DFT results

[DFT (PBE)] O₅SnW (I4mm, tetragonal): E_f = -1.72 eV per atom
[PET-OMAD-S (machine-learned potential)] Si₃Sn (P3m1, trigonal): volume = 23.2 Å³ per atom
[PBE+D3(BJ)] BiS₃Sb (R3m, rhombohedral): E_f = -0.40 eV per atom
[PBE0] WCr3O12 (Pm), +3% biaxial strain in the (001) plane: calculated minimum direct band gap = 3.095 eV
[HSE06@PBE] GeSe₂Sn (Pmc2₁, orthorhombic), -4.5% uniaxial strain along [100], other dimensions held: calculated band gap = 0.83 eV
[MACE-MPA-0 (machine-learned potential)] AlIn₃O₆ (Cm, monoclinic): bulk modulus = 110 GPa
[DFT (PBEsol)] L12 Ni3Mn (Pm-3m): ρ = 8.912 g cm⁻³, mean distance to the closest neighbouring atom = 2.478 Å, a-axis lattice constant = 3.505 Å, Mn-site bond length averaged over the 12 nearest neighbours = 2.478 Å; vs measured: a = 3.58 Å (cP4)
[DFT-LDA] Lu2MnAlO6 (P4/mmm): ρ = 9.173 g cm⁻³, mean distance to the closest neighbouring atom = 1.957 Å, a-axis lattice constant = 3.620 Å, cell length c = 7.292 Å, Lu-site bond length averaged over the 12 nearest neighbours = 2.566 Å
[DFT (PBE)] YInAlN3 (I4mm): calculated band gap = 0.80 eV
[MACE-MPA-0 (machine-learned potential)] Ga₃In₂Sb₅ (R3m, rhombohedral): Hill shear modulus = 21.44 GPa, E_VRH = 55.55 GPa, elastic tensor component C11 = 79.14 GPa, elastic tensor component C12 = 29.63 GPa, elastic tensor component C13 = 25.55 GPa, elastic tensor component C33 = 87.51 GPa
[MACE-MPA-0 (machine-learned potential)] Ge₂Si₂TaW (P4/mmm, tetragonal) (remark: without LO-TO splitting): highest-frequency Γ mode without LO–TO splitting = 359 cm^-1
[DFT-LDA] CHf₆N₅ (P3̄m1, trigonal), +0.5% uniaxial strain along [1-100]: mean density of states in a window of roughly ±0.4 eV centred on E_F = 0.277 states/eV per atom
[SevenNet-l3i5 (machine-learned potential)] SrBiCuSe3 (Cmcm): volume = 25.6 Å³ per atom
[DFT (PBEsol)] Pd2GeSi (Pmn21), +2% biaxial strain in the (100) plane: mean density of states in a window of roughly ±0.2 eV centred on E_F = 0.264 states/eV per atom, E_strain = 2.466 meV per atom, average in-plane normal stress (+ tensile, − compressive) = 1.768 GPa
[DFT-LDA] NbPtS₂Se₂ (P3m1, trigonal): mean density of states in a window of roughly ±0.2 eV centred on E_F = 0.463 states/eV per atom
[GW (G0W0 from PBEsol)] O3-NaRhO2 (R-3m), +1.5% biaxial strain in the (0001) plane: calculated band gap = 2.37 eV; vs measured: unstrained NaRhO2 (R-3m): band gap 1.8 eV (298 K, UV-vis diffuse reflectance)
[r2SCAN+D3(BJ)] B1 AgCl, +1% biaxial strain in the (001) plane: calculated minimum direct band gap = 3.592 eV; vs measured: unstrained AgCl (Fm-3m): smallest direct gap 5.15 eV
[TPSS] CsNaNb₂O₆ (P4/mmm, tetragonal): calculated band gap = 1.57 eV
[revPBE] MgY2NiCd (Cmmm): calculated band gap = 0.00 eV
[HSE06 hybrid DFT] InAlO3 (R3m): calculated band gap = 3.64 eV
[HSE06@PBE] Al₅InP₆ (Pmm2, orthorhombic), on the lattice of InAl5As6: calculated minimum direct band gap = 2.329 eV
[HSE06 hybrid DFT] In₂SSe, free-standing 2D crystal, +1.2% biaxial strain in its plane (remark: doubtful): electron affinity (EA) = 4.23 eV
[SCAN] tetragonal BCr, +6.75% shear strain between [110] and [001]: calculated band gap = 0.00 eV; vs measured: unstrained BCr (orthorhombic, Bf type, Cmcm): band gap 0 eV (metallic, no gap)
[DFT (PBEsol)] AlGaInSb₃ (P3m1, trigonal): volume = 30.7 Å³ per atom
[HSE06 hybrid DFT] ZnCd2S2Se (P3m1): calculated band gap = 2.07 eV
[DFT (PBE)] trigonal Se (P3₁21, trigonal) (remark: doubtful): volume = 28.9 Å³ per atom; vs measured: volume 26.10 Å³/atom (diffraction)
[DFT (PBE)] GaO₃Y (P6₃/mmc, hexagonal): lowest q = 0 optical phonon frequency ν_opt (minus sign if imaginary) = 91.15 cm^-1, relative permittivity ε_r (electronic contribution, averaged over directions) = 4.230, zero-frequency electronic refractive index (directional average) = 2.057, Δn (n_e − n_o) = -0.006
[PET-OMat-S (machine-learned potential)] BNbSiZr (R3m, rhombohedral): volume = 15.7 Å³ per atom
[r2SCAN meta-GGA] C₂NbZr (P4/nmm, tetragonal) (remark: doubtful: it includes the strain energy of another functional's geometry): E_f = -0.87 eV per atom
[PET-OMat-S (machine-learned potential)] CdCuO₂ (P4/mmm, tetragonal): volume = 11.9 Å³ per atom
[DFT (PBE)] HfTiSe4, sheet: a-axis lattice constant = 3.662 Å, cell length b = 6.343 Å, mean distance to the closest neighbouring atom = 2.605 Å, out-of-plane distance between the outermost atoms = 3.172 Å, minimum first-shell coordination distance d_min of Hf = 2.665 Å, distance from hafnium to the furthest atom in its first coordination sphere = 2.668 Å
[PET-OMat-S (machine-learned potential)] WRuN2 (P3m1): elastic tensor component C44 = 26.70 GPa